Simulation summary

compound & symmetry & case & measured & method & remark & result \\
\hline
LaSc$_{3}$Se$_{6}$ & P2$_{1}$/m, #11 & - & - & strained cells' stresses (r2SCAN) & - & longitudinal modulus, as AMSET was given it 111 GPa \\
CaLu$_{2}$O$_{4}$ & Pnma, #62 & temperature: 300, mass of: Ca, mass: 137.3 & - & Boltzmann equation in r2SCAN, with Ca's mass set to 137.3 & - & share of the lattice thermal conductivity that is tunnelling between modes at 300 K by the Boltzmann equation in r2SCAN, with one element's mass changed 16.69 %; share of the heat-carrying phonons' scattering that is by four-phonon collisions at 300 K by the Boltzmann equation in r2SCAN, with one element's mass changed 15.4 %; free path beyond which half of the heat is carried at 300 K by the Boltzmann equation in r2SCAN, with one element's mass changed 7.8 nm; lattice thermal conductivity along a at 300 K by the Boltzmann equation in r2SCAN, with one element's mass changed 1.91 W/(m K); lattice thermal conductivity along b at 300 K by the Boltzmann equation in r2SCAN, with one element's mass changed 4.37 W/(m K); lattice thermal conductivity along c at 300 K by the Boltzmann equation in r2SCAN, with one element's mass changed 1.91 W/(m K) \\
Zr$_{4}$CuO$_{2}$ & Cmcm, #63 & - & - & r2SCAN & - & energy of formation -1.70 eV/atom \\
CdPo (cadmium polonide) & F-43m, #216 & - & - & r2SCAN+rVV10 & without scattering by electrons & lattice thermal conductivity along a at 300 K by the Boltzmann equation in r2SCAN 2.46 W/(m K); lattice thermal conductivity along b at 300 K by the Boltzmann equation in r2SCAN 2.46 W/(m K); lattice thermal conductivity along c at 300 K by the Boltzmann equation in r2SCAN 2.46 W/(m K); mean lattice thermal conductivity with one isotope of each element at 300 K by the Boltzmann equation in r2SCAN 2.47 W/(m K); lattice thermal conductivity in its best direction at 300 K by the Boltzmann equation in r2SCAN 2.46 W/(m K) \\
LuCuO$_{3}$ & Pnma, #62 & - & - & strained cells' levels (r2SCAN, without spin-orbit coupling) & - & electrons' deformation potential 1.5 eV \\
V$_{2}$MoRu & F-43m, #216 & - & - & r2SCAN & - & volume 13.9 Å³/atom \\
(101) BaPdGa$_{6}$ surface & P4/mmm, #123 & - & - & r2SCAN & - & surface energy 0.90 J/m2 \\
(0001) 1T-platinum disulphide surface & - & - & - & r2SCAN+rVV10 & - & surface energy 0.20 J/m2 \\
Ca$_{2}$Ni$_{3}$O$_{8}$ & C2/m, #12 & - & - & r2SCAN+U+rVV10 & - & volume 10.9 Å³/atom \\
(110) MgCoZn surface & Imma, #74 & - & - & r2SCAN & - & surface energy 1.53 J/m2 \\
CuIn3P2S2 & P-4m2 & - & - & r2SCAN & - & lattice thermal conductivity in its best direction at 300 K by the Boltzmann equation in r2SCAN 8.78 W/(m K) \\
cubic spinel zinc aluminum sulfide & - & - & volume = 17.88 Å³/atom (diffraction) & r2SCAN & - & volume 17.9 Å³/atom \\
GaSn$_{2}$Sb & I-42d, #122 & temperature: 300, mass of: Ga, mass: 114.8 & - & Boltzmann equation in r2SCAN+rVV10, with Ga's mass set to 114.8 & - & mean width of the phonons, as a share of their frequency, at 300 K by the Boltzmann equation in r2SCAN, with one element's mass changed 0.92 %; share of the lattice thermal conductivity that is tunnelling between modes at 300 K by the Boltzmann equation in r2SCAN, with one element's mass changed 1.28 %; share of the heat-carrying phonons' scattering that is by four-phonon collisions at 300 K by the Boltzmann equation in r2SCAN, with one element's mass changed 15.4 %; free path beyond which half of the heat is carried at 300 K by the Boltzmann equation in r2SCAN, with one element's mass changed 267.0 nm \\
Sc2GeCl2 & R-3m & (0001) surface & - & r2SCAN+D4 & - & surface energy 0.09 J/m2 \\
ZrOTe & P4/nmm, #129 & - & - & AMSET without the carriers' screening of phonons (r2SCAN's bands fitted to HSE06's, with spin-orbit coupling) & - & mobility of holes at 600 K by AMSET 31 cm²/(V s); peak power factor with holes at 600 K by AMSET 18.6 μW/(cm K²); Seebeck coefficient with 10¹⁹ holes per cm³ at 600 K by AMSET 338 μV/K; peak figure of merit with holes at 600 K for an assumed lattice 0.49; mobility of holes at 600 K by AMSET along the second-best axis 40 cm²/(V s); rate at which polar phonons scatter holes in the pure crystal at 600 K 99.1 per ps \\
LaAs$_{2}$ (lanthanum diarsenide) & P2$_{1}$/c, #14 & - & - & r2SCAN & - & shear modulus 40 GPa; Young's modulus 100 GPa \\
Y$_{3}$MgAl$_{2}$ & P-3m1, #164 & - & - & r2SCAN+rVV10, from the optical spectrum & - & plasma energy of the free electrons 2.69 eV \\
AgIn$_{2}$Se$_{4}$ & I-4, #82 & - & - & r2SCAN+rVV10 & - & shear modulus 8 GPa; Young's modulus 22 GPa \\
LiTiO$_{2}$ & Fd-3m, #227 & - & - & r2SCAN+DMFT at 600 K with no U on the anions, paramagnetic & - & energy of the lowest plasmon by DMFT, for the best-conducting or the mean polarisation 1.89 eV \\
ZnSc$_{2}$S$_{4}$ thiospinel & - & - & - & HSE06 & - & net moment 0.00 μB/atom \\
SrLaMgTaO6 & P21 & (112) surface & - & r2SCAN & - & surface energy 1.35 J/m2 \\
In3AlP4 & P-43m & - & - & AMSET without the carriers' screening of phonons (r2SCAN's bands fitted to HSE06's, with spin-orbit coupling) & - & share of polar phonons in the pure crystal's scattering of holes at 900 K 86 %; ratio of the best axis's peak power factor with holes at 900 K by AMSET to the worst axis's at that doping 1.0; peak power factor with holes at 900 K by AMSET along the best axis 51.6 μW/(cm K²); conductivity with 10¹⁹ holes per cm³ at 900 K by AMSET 30 S/cm; mobility with 10¹⁹ holes per cm³ at 900 K by AMSET 19 cm²/(V s) \\
SrHfP$_{2}$ & R-3m, #166 & - & - & r2SCAN & without scattering by electrons; metallic, and in good metals electrons carry most of the heat; the lattice part leaves out scattering by electrons, so may be too high & electronic thermal conductivity by Wiedemann Franz at 300 K (PBEsol) 23.00 W/(m K); lattice thermal conductivity along a at 300 K by the Boltzmann equation in r2SCAN 8.47 W/(m K); lattice thermal conductivity along b at 300 K by the Boltzmann equation in r2SCAN 8.47 W/(m K); lattice thermal conductivity along c at 300 K by the Boltzmann equation in r2SCAN 6.02 W/(m K); mean lattice thermal conductivity with one isotope of each element at 300 K by the Boltzmann equation in r2SCAN 7.77 W/(m K); lattice thermal conductivity in its best direction at 300 K by the Boltzmann equation in r2SCAN 8.47 W/(m K) \\
fresnoite (Ba$_{2}$TiSi$_{2}$O$_{8}$) & - & - & - & r2SCAN & - & theoretical band gap 4.39 eV \\
Pb$_{3}$GeS$_{4}$ & I4/mmm, #139 & - & - & r2SCAN+rVV10 & - & theoretical band gap 0.27 eV \\
R-phase bismuth iron oxide & - & - & thermal conductivity = 2.17 W/(m K) (295 K, optothermal Raman thermometry) & r2SCAN & without scattering by spins & lattice thermal conductivity along a at 300 K by the Boltzmann equation in r2SCAN 3.55 W/(m K); lattice thermal conductivity along b at 300 K by the Boltzmann equation in r2SCAN 3.55 W/(m K); lattice thermal conductivity along c at 300 K by the Boltzmann equation in r2SCAN 3.40 W/(m K); mean lattice thermal conductivity with one isotope of each element at 300 K by the Boltzmann equation in r2SCAN 3.50 W/(m K); lattice thermal conductivity in its best direction at 300 K by the Boltzmann equation in r2SCAN 3.55 W/(m K) \\
Rb$_{2}$OsO$_{2}$F$_{4}$ & C2/m, #12 & - & - & rev-vdW-DF2 & - & energy of formation -2.16 eV/atom \\
UHTe & P-6m2 & - & - & r2SCAN & the magnetic order is undecided & net moment 1.00 μB/atom \\
Y$_{2}$CuTe & Cmcm, #63 & - & - & Eliashberg theory (on r2SCAN's linear response, with PBEsol's spin-orbit correction) & - & Sommerfeld coefficient γ in r2SCAN, with any correction for spin-orbit coupling 5.72 mJ/(mol K²); superconducting temperature by anisotropic Eliashberg theory in r2SCAN, with any correction for spin-orbit coupling 0.4 K; electron-phonon coupling λ 0.42; superconducting temperature by isotropic Eliashberg theory in r2SCAN, with any correction for spin-orbit coupling 0.2 K; London penetration depth without defects in r2SCAN, with any correction for spin-orbit coupling 102 nm; coherence length without defects in r2SCAN, with any correction for spin-orbit coupling 1627 nm \\
Ba$_{3}$Lu$_{4}$O$_{9}$ & R3, #146 & temperature: 300 & - & HSE06 & - & lattice thermal conductivity in its best direction at 300 K by the Boltzmann equation in HSE06 1.52 W/(m K); mean lattice thermal conductivity with one isotope of each element at 300 K by the Boltzmann equation in HSE06 1.45 W/(m K); share of the heat-carrying phonons' scattering that is by four-phonon collisions at 300 K by the Boltzmann equation in HSE06 7.9 %; free path beyond which half of the heat is carried at 300 K by the Boltzmann equation in HSE06 6.3 nm; lattice thermal conductivity along a at 300 K by the Boltzmann equation in HSE06 1.42 W/(m K); lattice thermal conductivity along b at 300 K by the Boltzmann equation in HSE06 1.42 W/(m K) \\
TbAl$_{2}$Ge$_{2}$ & P-3m1, #164 & - & - & vdW-DF-cx & - & density 5.80 g/cm³; energy above competing phases -15 meV/atom; states at Fermi level 0.30 per eV per atom \\
ZrGe$_{2}$O$_{6}$ & P4$_{2}$/mnm, #136 & temperature: 300 & - & HSE06 & - & lattice thermal conductivity along c at 300 K by the Boltzmann equation in HSE06 12.42 W/(m K) \\